{"formula": "CdAu2O2", "sg": "I41/amd", "xc": "r2SCAN+rVV10", "atomic volume [Å^3/atom]": 16.0}
{"formula": "La2Mn2O3Se2", "sg": "I4/mmm", "xc": "DFT (PBE)", "atomic volume [Å^3/atom]": 18.1}
{"formula": "AgAuI2", "sg": "C2/m", "xc": "r2SCAN+rVV10", "atomic volume [Å^3/atom]": 31.9}
{"formula": "EuRuSi", "sg": "P4/nmm", "xc": "DFT (r2SCAN)", "atomic volume [Å^3/atom]": 20.8}
{"formula": "lithium metasilicate", "sg": "C2/m", "xc": "r2SCAN0", "atomic volume [Å^3/atom]": 7.3, "measured": "Li2SiO3 (Cmc21): volume 9.83 Å³/atom (298 K, diffraction)"}
{"formula": "Zn2WTe2Cl4", "sg": "R3m", "xc": "r2SCAN+rVV10", "atomic volume [Å^3/atom]": 22.8}
{"formula": "SrBeS2", "sg": "I-42d", "xc": "DFT (PBE)", "atomic volume [Å^3/atom]": 20.4}
{"formula": "HfPt2CdSb2", "sg": "I-42d", "xc": "DFT (r2SCAN)", "atomic volume [Å^3/atom]": 21.9}
{"formula": "KMnH2F6", "sg": "P-1", "xc": "r2SCAN+rVV10", "atomic volume [Å^3/atom]": 12.3}
{"formula": "RbBiP2O7", "sg": "P1", "xc": "DFT (r2SCAN)", "atomic volume [Å^3/atom]": 16.3}
{"formula": "BiTe", "sg": "P-3m1", "xc": "vdW-DF-cx", "atomic volume [Å^3/atom]": 33.9, "measured": "volume 33.89 Å³/atom (diffraction)"}
{"formula": "Li2MoNF5", "sg": "P-1", "xc": "DFT (r2SCAN)", "atomic volume [Å^3/atom]": 13.4}
{"formula": "Ni3Be4", "sg": "R-3", "xc": "DFT (r2SCAN)", "atomic volume [Å^3/atom]": 8.6}
{"formula": "LaRh2Be2", "sg": "I4/mmm", "case": "ISPIN = 1", "xc": "DFT (r2SCAN)", "atomic volume [Å^3/atom]": 16.3}
{"formula": "CoAl2CrO6", "sg": "Cm", "xc": "DFT (PBE)", "atomic volume [Å^3/atom]": 9.9}
{"formula": "Cu2MnSiSe4", "sg": "I-42m", "xc": "r2SCAN+rVV10", "atomic volume [Å^3/atom]": 21.4}
{"formula": "Y4NiPt3", "sg": "Pmm2", "case": "ISPIN = 1", "xc": "DFT (r2SCAN)", "atomic volume [Å^3/atom]": 21.7}
{"formula": "AgLaOS", "sg": "P4/nmm", "xc": "hybrid DFT (HSE06)", "atomic volume [Å^3/atom]": 18.8, "measured": "volume 18.53 Å³/atom (diffraction)"}
{"formula": "copper hydroxide fluoride", "sg": "P21", "xc": "r2SCAN+rVV10", "atomic volume [Å^3/atom]": 8.9, "measured": "Cu(OH)F (P21/c): volume 9.87 Å³/atom (diffraction)"}
{"formula": "Ag2Ta4O11", "sg": "C2", "xc": "DFT (r2SCAN)", "atomic volume [Å^3/atom]": 12.2}
{"formula": "ReO3-type calcium hexafluorozirconate", "xc": "hybrid DFT (HSE06)", "atomic volume [Å^3/atom]": 19.5}
{"formula": "thallium(III) oxyfluoride", "sg": "P63mc", "xc": "optB86b-vdW", "atomic volume [Å^3/atom]": 14.8}
{"formula": "sulvanite copper tantalum telluride", "xc": "DFT (PBE)", "atomic volume [Å^3/atom]": 27.1}
{"formula": "NpNi4Si", "sg": "Cmmm", "xc": "DFT (r2SCAN)", "atomic volume [Å^3/atom]": 13.4}